Calculated properties

Compound, Space group, Case, Functional, Remark, Result, experiment
CdHg4S2Se3, I-4m2, -, TASK, doubtful: the gap is so narrow that the bands may be inverted, reciprocal of the direction-averaged inverse hole effective mass 0.076 m_e, -
In3AlPAs3, Pmm2, "substitutional mercury on the aluminum site (HgAl), on 1 of 4 sublattice sites", r2SCAN, -, lattice parameter a 4.224 angstrom; b-axis length 4.207 angstrom; unit cell dimension c 11.97 angstrom; avg. dopant–NN distance (4 neighbors) 2.625 angstrom; relative change in volume per atom 1.299 %, -
zinc diphosphide, Pna2_1, "(100) surface, slab thickness = 9.2 Å", HISS, -, calculated energy gap 2.35 eV, "bulk ZnP2 (P41212): band gap = 2.18 eV (single crystal, 293 K)"
ZrRhAl5, P4/mmm, -, BLYP, -, electronic density of states near the Fermi level (within about 0.4 eV) 0.318 states/eV per atom, -
rhombohedral Ba2BiTaO6, -, -, SOGGA11-X, -, calculated largest energy gap near the Fermi level 5.512 eV; calculated electronic gap between occupied and empty levels 5.512 eV, "Ba2BiTaO6 (R-3): band gap = 3.2 eV (film, 40 nm, optical absorption)"
Sr2MgPd3Ge4, P-4m2, "neutral vacancy on the germanium sublattice (VGe) (site 1 of 3), 30-atom simulation cell", optB88-vdW, -, electronic density of states near the Fermi level (within about 0.4 eV) 0.497 states/eV per atom, -
IrPt8, I4/mmm, "(110) surface, slab thickness = 11.7 Å", r2SCAN+SOC, -, electronic density of states near the Fermi level (within about 0.2 eV) 1.563 states/eV per atom, -
LaAu2AgAl2, P-3m1, "(11-20) surface, slab thickness = 11.0 Å", rev-vdW-DF2, doubtful: it includes the strain energy of another functional's geometry, surface energy per unit area 1.21 J/m2, -
SrLaPd2As2, P-3m1, "(11-20) surface, slab thickness = 4.3 Å", r2SCAN, -, mean nearest-neighbour (NN) spacing 2.631 angstrom; film thickness t from the outermost nuclear positions 2.235 angstrom; shortest nearest-neighbor distance 2.443 angstrom, -
Pb8S5Se3, P2/m, "neutral S vacancy (site 4 of 4), 32-atom cell", sX-LDA, -, calculated electronic gap between occupied and empty levels 0.000 eV, -
IrPd3In4, P4/mmm, "neutral Pd-on-In antisite (next to 6 In, 4 Ir and 4 Pd), 32-atom cell", HSE06, -, electronic density of states near the Fermi level (within about 0.4 eV) 0.284 states/eV per atom, -
RbSb2Se4, P-1, "(110) surface, slab thickness = 10.6 Å", r2SCAN+D3(BJ)-ATM, doubtful: it includes the strain energy of another functional's geometry, surface energy per unit area 0.26 J/m2, -
ScGeBiTe4, R3m, -, rev-vdW-DF2, -, formation energy -0.54 eV/atom, -
Mg3Zn4S7, Cm, "neutral vacancy on the magnesium sublattice (VMg) (site 1 of 3), 42-atom simulation cell", PBEsol, "doubtful: the moment doesn't fit the electron count, so bands are partly filled on this k-mesh", calculated largest energy gap near the Fermi level 2.379 eV; calculated electronic gap between occupied and empty levels 0.000 eV, -
Zr2IrP, P21/m, "(010) surface, 5.7 Å film", SG4, -, electronic density of states near the Fermi level (within about 0.2 eV) 0.899 states/eV per atom, -
Gd2CCl, R-3m, -, PBEsol, -, volume 19.2 Å3/atom, -